[DFT (r2SCAN)] PdAu5 (C2/m): mean atomic volume = 17 Å³/atom
[DFT (PBEsol)] orthorhombic gallium aluminum indium nitride (Ga4AlInN6) (Cmmm, no. 65), -0.8% axial strain in the [001] direction: mean atomic volume = 10 Å³/atom
[MS-PBEl] wolframite-type manganese molybdate (P2/c, no. 13), biaxial ε∥ = -2.25%, (001) plane: maximum local spin moment = 4.358 μ_B, energy relative to the unstrained structure = 5.948 meV per atom, average in-plane normal stress (+ tensile, − compressive) = -3.924 GPa
[DFT (PBEsol)] tetragonal intermetallic CrPt3 (I4/mmm, no. 139), FM state: mean atomic volume = 14 Å³/atom [measured: CrPt3 (Pm-3m): volume 14.52 Å³/atom (diffraction)]
[DFT (PBEsol)] tantalum molybdenum sulfide (Ta2MoS6), 2D sheet: enthalpy of formation = -1.0 eV/atom
[MACE-MPA-0 (machine-learned potential)] monoclinic calcium palladium germanide (CaPdGe) (P2_1/c, no. 14): bulk modulus K = 57 GPa
[MACE-MPA-0 (machine-learned potential)] trigonal intermetallic Ti3MoRh2 (P-3m1, no. 164): shear modulus (VRH average) = 70.81 GPa, VRH Young's modulus = 191.1 GPa, C11 = 297.5 GPa, C12 = 166.4 GPa, C13 = 167.7 GPa, C33 = 301.7 GPa
[PET-MAD-S 1.6 (machine-learned potential)] rhombohedral tantalum tungsten nitride (TaW2N3) (R32, no. 155): lowest Γ-point phonon frequency excluding acoustic modes (imaginary reported as negative) = 145.3 cm^-1